Simulation summary

Within r2SCAN+rVV10, PaOF$_3$ (Immm, orthorhombic) is found to have a density of 6.61 g/cm³ and a cohesive energy of 6.37 eV/atom.
Within DFT (r2SCAN), WVC (P3m1, trigonal) is found to have a volume of 11.6 Å³ per atom.
Within DFT (r2SCAN), WNb$_4$N$_3$H$_2$ (P$\bar{6}$m2, hexagonal) is found to have a net magnetic moment of 0.08 μB per atom.
Rh$_3$Y$_2$Si$_2$ (C2/m, monoclinic) was studied in DFT (r2SCAN), where its volume equals 17.6 Å³ per atom.
Within HSEsol, BaLi$_2$SiSe$_4$ (Ama2, orthorhombic) is found to have a volume of 25.1 Å³ per atom.
Within DFT (PBE), Er2Be6O9 (C2) is found to have a density of 5.47 g/cm³ and an energy above competing phases of 189 meV/atom.
InRhTh (Pnma, orthorhombic) was studied in DFT (r2SCAN), where its calculated band gap equals 0.00 eV.
Within r2SCAN+rVV10, PtCs$_4$CO$_3$ (Cm, monoclinic) is found to have a volume of 25.8 Å³ per atom.
Within r2SCAN+rVV10, Ba$_4$As$_3$ (I$\bar{4}$3d, cubic) is found to have a volume of 34.8 Å³ per atom.
Within r2SCAN+D4, VO(PO$_4$)·H$_2$O (P2$_1$, monoclinic) is found to have a volume of 11.3 Å³ per atom.
Within DFT (r2SCAN), TaTiO$_4$ (P2/c, monoclinic) (remark: the magnetic order is undecided) is found to have a net magnetic moment of 0.17 μB per atom.
VBaLiO$_4$ (I$\bar{4}$, tetragonal) was studied in r2SCAN+rVV10, where its volume equals 15.2 Å³ per atom.
Within DFT (r2SCAN), HfLuF$_7$ (P2$_1$, monoclinic) is found to have a density of 6.04 g/cm³, an energy above competing phases of 12 meV/atom and a cohesive energy of 6.08 eV/atom.
U$_4$K$_3$O$_{12}$ (P4mm, tetragonal) was studied in the learned potential PET-OMATPES, at its own relaxed structure and not DFT's, where its volume in a learned potential, at its own relaxed structure equals 16.31 Å³ per atom, its formation energy in a learned potential, at its own relaxed structures equals -3.248 eV per atom and its energy above rivals in a learned potential, at its own relaxed structures equals 13 meV per atom.
Within DFT (r2SCAN), PdThAsN (P4/nmm, tetragonal) is found to have an energy above competing phases of -80 meV/atom and a states at Fermi level of 0.39 per eV per atom.
Experimentally, Ta2N (P-31m) has a formation enthalpy of -270.7 kJ/mol (298.15 K, combustion bomb calorimetry). Within DFT (PBE), hexagonal ditantalum nitride (P$\bar{3}$1m, trigonal) (nonmagnetic calculation) is found to have a formation energy of -0.91 eV per atom.
Within r2SCAN+U, NiMgNa$_2$F$_6$ (Pc, monoclinic) is found to have a formation energy of -3.05 eV per atom.
In$_7$Ni$_3$Na$_2$ (P$\bar{3}$m1, trigonal) was studied in DFT (r2SCAN), where its volume equals 21.8 Å³ per atom.
Within r2SCAN+U, YBO3 (R-3c) is found to have a density of 4.13 g/cm³ and an energy above competing phases of 33 meV/atom.
ZnLi$_2$SiS$_4$ (I$\bar{4}$, tetragonal) (gap: HSE06, wavelength: 1030, thickness: 500) was studied in r2SCAN+rVV10 with independent particles and HSE06's gap, at long wavelengths, where its long-wave refractive index by independent particles equals 2.12 and its long-wave birefringence by independent particles equals 0.013.
Li3ZnInSi2 (P63mc) was studied in r2SCAN+rVV10, where its formation energy equals -0.22 eV per atom.
Within r2SCAN+rVV10, sodium tetrachlorozincate (I$\bar{4}$2m, tetragonal) is found to have a volume of 28.6 Å³ per atom.
Within DFT (r2SCAN), gadolinium disulfide (P2$_1$/c, monoclinic) is found to have a volume of 20.7 Å³ per atom.
ordered Na$_{1.5}$Li$_{0.5}$Se (P3m1, trigonal) was studied in a learned potential, which relaxed it where DFT didn't, where its volume, as a learned potential alone relaxes it equals 21.30 Å³ per atom, its formation energy, as a learned potential alone relaxes it equals -1.236 eV per atom and its energy above rivals, as a learned potential alone relaxes it equals 85 meV per atom.